When Nd2O3 (space group P-3m1) (+0.5% biaxial strain in the (0001) plane) is calculated with rigid-ion Morse (force field), the cell volume per atom is 15.7 Å^3/atom. When unstrained Nd2O3 (P321) is measured, the volume is 15.35 Å³/atom (diffraction). When YHf2Zr (space group Pmm2) is calculated with r2SCAN, the cell volume per atom is 24.6 Å^3/atom. When WReS2Se2 (space group P-3m1) is calculated with PBE+D3(BJ), the density is 8.960 g/cm³, the average nearest-neighbor distance is 2.443 angstrom, the a-axis length is 3.187 angstrom, the c-axis length is 24.95 angstrom and the Re-site bond length averaged over the 6 nearest neighbours is 2.472 angstrom. When Li3NbO8 (space group I-42m) is calculated with SCAN, the calculated band-gap energy is 3.07 eV. We ran PBEsol on Na2Cu2SeTe (space group P4mm) and found that its calculated direct gap Eg,dir is 0.183 eV. When Sn4S7Se (space group R3m) (+2.4% uniaxial strain along [11-20]) is calculated with PW91, the calculated band-gap energy is 0.83 eV. We ran PBEsol on ordered AlP0.25As0.75 (space group Pmm2) (keeping the Ga4PAs3 lattice) (remark: doubtful) and found that its directionally averaged hole effective mass (harmonic mean) is 0.284 m₀. When ZnSnN2 (space group R3m) is calculated with rev-vdW-DF2, the cell volume per atom is 14.2 Å^3/atom. When FeAl (space group Pm-3m) is calculated with PBE, the a-axis length is 2.874 angstrom, the density is 5.795 g/cm³, the average nearest-neighbor distance is 2.489 angstrom, the shortest bond length from Al to its first coordination sphere is 2.489 angstrom and the distance from Al to its farthest first-shell neighbor is 2.489 angstrom. Experiment gives FeAl (Pm-3m) a = 2.895 Å (cubic, cP2) and a density of 5.56 g/cm³. We ran MACE-MPA-0 (machine-learned potential) on β-Fe2PO5 (space group I41/amd) (+1.6% uniaxial strain along [001]) and found that its E(ε) − E(0) is 1.300 meV per atom and its tension-positive uniaxial stress is 2.243 GPa. When HfAlC2 (space group P4/mmm) is calculated with r2SCAN, the formation energy per atom is -0.21 eV/atom. When GaSbI (space group P-3m1) is calculated with vdW-DF-C09, the calculated band-gap energy is 0.00 eV. We ran PBEsol on Ge3N4 (space group I-43d) (+2.4% uniaxial strain along [110], other dimensions held) and found that its E(ε) − E(0) is 7.057 meV per atom and its tension-positive uniaxial stress is 8.327 GPa. When RuNi2AgAl4 (space group R-3m) is calculated with PET-OMat-S (machine-learned potential) (remark: without LO-TO splitting), the top zone-centre optical mode is 317 cm⁻¹. When a 2D form of ordered Hf0.5Zr0.5S2 is calculated with PBEsol, the a-axis length is 3.614 angstrom, the b-axis lattice constant is 6.260 angstrom, the average nearest-neighbor distance is 2.532 angstrom and the thickness t measured between outermost atomic centres is 2.896 angstrom. When Tl (space group P63/mmc) is calculated with WC, the calculated band-gap energy is 0.00 eV. When it is measured, the band gap is 0 eV (a metal, no gap).